PET-OMat-S (machine-learned potential) gives NiCu2 (Cmcm) a ΔHf of 0.02 eV per atom.

SCAN+rVV10 predicts that orthorhombic perovskite MgGeO3 has a ΔHf of -2.38 eV per atom. In experiments on MgGeO3 (phase not stated), the formation enthalpy is -1208.3 kJ/mol (298 K).

DD-r2SCANH gives In3GaAl2N6 (P3m1) (+2.4% biaxial strain in the (0001) plane, other dimensions held) a calculated band gap of 1.88 eV.

DFT-PBEsol predicts that LiSc2TaO6 (R3) (+0.75% biaxial strain in the (0001) plane) has a strain energy of 1.247 meV atom⁻¹ and a mean biaxial stress (tension positive) of 2.319 GPa.

DFT-PBEsol gives Ru2Cu (R32) a room-temperature resistivity of 85.4 μΩ cm.

DFT-PBEsol gives Ca4AuZn (P4/mmm) a c33 of 43.96 GPa, a c44 of 17.57 GPa, an isotropically averaged Drude plasma energy of 4.281 eV, an intraband plasma frequency ωp (E ∥ ab) of 4.256 eV, an intraband plasma frequency ωp (E ∥ c) of 4.329 eV and a product of resistivity and electron mean free path, averaged over directions of 14.68 10⁻¹⁶ Ω m².

DFT-r2SCAN gives CsRbK2Cd4As4 (C2/m) (+1.2% uniaxial strain along [001]) a length of lattice vector a of 22.65 Å, a lattice parameter b of 4.536 Å, a c lattice constant of 7.977 Å, a ρ_calc of 4.530 g cm⁻³, a ⟨dNN⟩ of 2.994 Å and a shortest bond length from Rb to its first coordination sphere of 3.797 Å.

rev-vdW-DF2 gives Ti3W3Ge2Si (P-62m) (remark: doubtful: it includes the strain energy of another functional's geometry) a ΔHf of -0.35 eV per atom.

DFT (LDA) predicts that YTlGeBr6 (P312) has a compression modulus of 23 GPa.

MS2 gives In4NAs3 (Amm2) (-2.25% biaxial strain in the (001) plane) a calculated band gap of 0.00 eV.

DFT-r2SCAN gives TiP-type ZrAs (P63/mmc) (at 2.5 GPa) a change in cell volume of -1.899 %.

TPSS predicts that 2H-Si has an average volume per atom of 20.2 A^3/atom. As measured, Si (Fd-3m) has a volume of 20.02 Å³/atom (diffraction).

DFT-PBEsol predicts that Sr4AuGa (P4/mmm) has a density of states N(E) averaged over approximately EF ± 0.2 eV of 0.904 states/eV per atom, a GH of 13.20 GPa, an aggregate Young's modulus Y (VRH) of 33.13 GPa, a c11 of 52.82 GPa, a c12 of 10.85 GPa and a c13 of 13.68 GPa.

PBEsol+D3 gives ordered Li3Sb0.5As0.5 (P-6m2) (1 + 1 superlattice) an average volume per atom of 17.0 A^3/atom.

DFT-PBEsol predicts that In4AlAs2Sb3 (Imm2) has a ΔHf of -0.12 eV per atom.

DFT-HSE06 predicts that BaSrAu4Ag2Zn4 (C2/m) has a density of states N(E) averaged over approximately EF ± 0.4 eV of 0.310 states/eV per atom and a mixing energy relative to SrAu2AgZn2 and BaAu2AgZn2 in the P-3m1 structure of 3.979 meV atom⁻¹.

DFT-HSE06 predicts that AgAlSe2O8 (C2/m) has a ΔHf of -1.12 eV per atom.

DFT (LDA) gives MgPSe (Pmn21) (remark: doubtful: it includes the strain energy of another functional's geometry) a ΔHf of -0.45 eV per atom.

DFT-HSE06 predicts that BaSnN (P42/mmc) has a density of states N(E) averaged over approximately EF ± 0.2 eV of 0.511 states/eV per atom.

SevenNet-0 (machine-learned potential) predicts that CaMg3Zn (I4mm) (remark: without LO-TO splitting) has a highest Γ-point phonon frequency of 240 cm-1.

DFT-r2SCAN predicts that KZrSbO5 (C2/c) has a calculated band gap of 2.50 eV.

DFT-HSE06 predicts that Hf5Mg (P4/mmm) has a compression modulus of 90 GPa.

DFT-PBEsol predicts that In3AlAs2Sb2 (P3m1) (+1% uniaxial strain along [0001]) has a strain energy of 0.825 meV atom⁻¹ and a longitudinal stress in uniaxial tension (+) or compression (−) of 0.885 GPa.

PET-OMat-S (machine-learned potential) gives FeCoNiZnN (Pmmm) an average volume per atom of 10.7 A^3/atom.

DFT-PBEsol predicts that Al4GaN3O3 (Pmm2) has a GH of 60.94 GPa, an aggregate Young's modulus Y (VRH) of 156.9 GPa, a maximum zone-centre phonon frequency ω_max of the modelled cell of 996.5 cm-1, a mixing energy relative to Al5N3O3 and Ga5N3O3 in the Pmm2 structure of -37.87 meV atom⁻¹, an isotropic Poisson ratio (VRH) of 0.288 and a longitudinal sound velocity vl (polycrystalline) of 7.652 km/s.

PET-OMAD-S (machine-learned potential) gives TaZrN (P4/nmm) a ΔHf of -0.93 eV per atom.

DFT-r2SCAN predicts that MgY3N (Pm-3m) (+3% biaxial strain in the (001) plane) (remark: without LO-TO splitting) has a highest Γ-point phonon frequency of 372 cm-1.

PET-OMat-S (machine-learned potential) predicts that TiNbPtAl5 (Pmm2) has a lowest zone-center optical phonon frequency (negative if imaginary) of 93.05 cm-1.

DFT-r2SCAN predicts that La2ZnSi (Fm-3m) (on the lattice of La2AgSi) has a density of states N(E) averaged over approximately EF ± 0.2 eV of 0.616 states/eV per atom, a mean Fermi speed of 4.116 10⁵ m/s, an isotropically averaged Drude plasma energy of 3.794 eV and a product of resistivity and electron mean free path, averaged over directions of 19.66 10⁻¹⁶ Ω m².

DFT-HSE06 predicts that K2ZnGeCl6 (R3) (+3% biaxial strain in the (10-10) plane, other dimensions held) has a lowest zone-center optical phonon frequency (negative if imaginary) of 33.59 cm-1.

WC gives LaPd2B2C (I4/mmm) a density of states N(E) averaged over approximately EF ± 0.2 eV of 0.367 states/eV per atom.

DFT-PBEsol predicts that LaY2In3 (P4/mmm) has a density of states N(E) averaged over approximately EF ± 0.2 eV of 0.531 states/eV per atom, a GH of 26.33 GPa, an aggregate Young's modulus Y (VRH) of 68.94 GPa, a c11 of 72.27 GPa, a c12 of 53.55 GPa and a c13 of 53.42 GPa.